DFT results

Q: What does PET-OMat-S (machine-learned potential) give for Mn3Fe8Co [R32]?
A: The lowest Γ-point phonon frequency excluding acoustic modes (imaginary reported as negative) is 144.6 cm^-1.

Task: estimate the r2SCAN result for Pt2CoNiSi4 [Pm, No. 6].
Answer: DOS at EF 0.274 states/eV per atom

Task: estimate the PET-MAD-S 1.6 (machine-learned potential) result for Zn2PdAl [F-43m, No. 216] (remark: without LO-TO splitting).
Answer: top zone-centre optical mode 246 cm^-1

Task: estimate the PBEsol result for Pb3Ti2SnO9 [P4mm, No. 99] (+1.5% (001) biaxial strain, out-of-plane dimension fixed).
Answer: calculated band gap Eg 1.6 eV

Q: What does LDA give for LiInOTe [Pmm2, No. 25] (biaxial ε∥ = -1.6%, (001) plane)?
A: The longest O bond length in the first coordination shell is 2.109 Å.

Task: estimate the PBEsol result for ordered Hf0.2Zr0.8N [I4/m, No. 87].
Answer: DOS within ~0.2 eV of EF 0.339 states/eV per atom

Q: What does r2SCAN give for Ti3AlC2 [P63/mmc] (-3% biaxial strain in the (0001) plane, other dimensions held)?
A: The strain energy is 35.16 meV per atom and the mean in-plane stress (negative in compression) is -15.60 GPa.

Task: estimate the GW (G0W0 from PBE) result for Mg3ZnO4 [Pm-3m] (+3.6% shear strain between [001] and [110]).
Answer: calculated minimum vertical band gap 5.002 eV

Q: What does RPBE give for MgGeN2 [P3m1] (+3% biaxial strain in the (0001) plane) (remark: without LO-TO splitting)?
A: The top zone-centre optical mode is 738 cm^-1.

Q: What does LDA (VWN) give for AuBiPF [P3m1, No. 156]?
A: The DOS within ~0.2 eV of EF is 0.518 states/eV per atom and the average band velocity magnitude at EF is 5.241 10⁵ m/s.

Task: estimate the revPBE result for a sheet of SnSb2S2Te2 (remark: doubtful: the gap is so narrow that the bands may be inverted).
Answer: electron effective mass 0.23 m_0

Q: What does PBE give for Au2PdSn3 [R-3c]?
A: The calculated band gap Eg is 0.0 eV.

Task: estimate the PBE0 result for SnSSe [Cc, No. 9].
Answer: calculated band gap Eg 3.2 eV
As measured, SnSSe (alloy, P-3m1) has a band gap of 1.59 eV (nanostructure, diffuse reflectance).

Task: estimate the PET-OMAD-S (machine-learned potential) result for Zn3VN3 [P63/mmc, No. 194].
Answer: isotropic shear modulus μ (Hill approximation) 42.98 GPa, polycrystalline Young's modulus (Hill) 115.2 GPa, Poisson's ratio νH in the Hill approximation 0.341, polycrystalline longitudinal sound velocity 5.551 km/s, isotropic aggregate VS 2.729 km/s and Debye temperature (elastic) 399.8 K

Task: estimate the PBE result for TiVW2N2 [C2].
Answer: volume 12 Å³ per atom

Q: What does PBE give for TaNbCN [Pmm2, No. 25] (uniaxial [010] strain of -2%)?
A: The volume is 11 Å³ per atom.